Formula; Symmetry; Theory; Maximum on-site magnetic moment [Bohr magnetons]; J_s [T]; Modulus of the electron spin polarization P(E_F) [%]; Energy gain of the FM state over the most stable alternative spin configuration [meV per magnetic atom]; lab value
hexagonal LaCrGe3; P63/mmc; DFT (PBE); 1.45; 0.15; 63; 5.1; ordered moment 1.22 μB (hexagonal BaNiO3-type, for Cr, neutron diffraction), saturation moment per atom 0.25 μB (hexagonal)